DFT results

When the (110) surface of MnCoB4 (space group Pmm2) (9.4 Å film) is calculated with DFT (r2SCAN) (remark: doubtful: it includes the strain energy of another functional's geometry), the γ$_{surf}$ is 2.45 J/m2.
We ran DFT (PBEsol) on a (010) surface slab of nickel monosilicide (about 10 Å thick) and found that its work function Φ is 4.95 eV.
We ran DFT-LDA on a (110) slab of rutile titanium(IV) oxide (6.4 Å film) and found that its mean NN distance is 1.835 Å, its film thickness (nucleus to nucleus) is 5.925 Å and its minimum interatomic distance is 1.760 Å.
When an isolated sheet of 3R-tungsten(IV) sulfide (space group R3m) (1 layer) is calculated with DFT-LDA, the ionization potential (IP) is 5.94 eV. Experimentally, WS2 (R3m) has an ionisation energy of 5.74 eV (film, 1 layer).
When cubic K$_{4}$Br$_{3}$Cl (space group Im-3m) is calculated with r2SCAN+D4, the mean atomic volume is 29.9 Å3/atom.
When an isolated sheet of monoclinic Hf$_{3}$TiS$_{8}$ (space group P2/m) (1 layer) is calculated with r2SCAN+D3(BJ), the electron affinity χ is 5.60 eV.
We ran DFT (PBEsol) on a (10-10) slab of hexagonal SnGe (space group P6$_{3}$mc) (7.5 Å film, hydrogen-capped) and found that its calculated minimum direct band gap is 0.809 eV.
When neutral Cr on the Nb site (Cr$_\text{Nb}$) in C15 NbCr$_{2}$ (24-atom cell, Nb-rich) is calculated with PET-OMat-S (machine-learned potential), the energy of formation is 1.29 eV.
We ran DFT (PBE) on GaAl4AsSb4 (space group P1) (remark: doubtful: it relaxed to a cell whose proportions differ from the given one's by over 8%; without LO-TO splitting) and found that its maximum zone-center phonon frequency (no LO-TO splitting) is 327 cm^-1.
We ran PBEsol+D3(BJ) on a neutral Al vacancy in AlF3 (space group Pm-3m) (32-atom cell, Al-rich) (remark: doubtful: it includes the strain energy of another functional's geometry) and found that its energy of formation is 17.97 eV.
We ran EAM (force field) on a (10-10) slab of hexagonal WAl$_{5}$ (space group P6$_{3}$22) (12.8 Å film) and found that its γ$_{surf}$ is 1.40 J/m2.
When Bi substituting for Ti in TiMoS2Te2 (space group P3m1) (1 in 4) is calculated with DFT-LDA (remark: doubtful: it includes the strain energy of another functional's geometry), the energy of substitution is 3.89 eV.
When a Si dopant on a N site (Si$_\text{N}$) in beta-gallium mononitride (1 in 16) is calculated with DFT (PBE), the energy of substitution is 4.92 eV.
When a (001) slab of cubic ytterbium(II) telluride (space group Fm-3m) (6.2 Å film) is calculated with DFT (r2SCAN) (remark: doubtful), the ionization potential (IP) is 3.00 eV.
When orthorhombic BaSrTiNbO$_{6}$ (space group Pmmm) is calculated with DFT (r2SCAN), the density of states within about 0.4 eV of the Fermi energy is 0.223 states/eV per atom and the ΔE$_{mix}$ vs. P4/mmm Sr$_{2}$TiNbO$_{6}$ and P4/mmm Ba$_{2}$TiNbO$_{6}$ is 2.742 meV per atom.
When RhCo2 (space group P3m1) is calculated with DFT (PBEsol), the a-axis lattice constant is 2.574 Å and the c-axis length is 24.37 Å.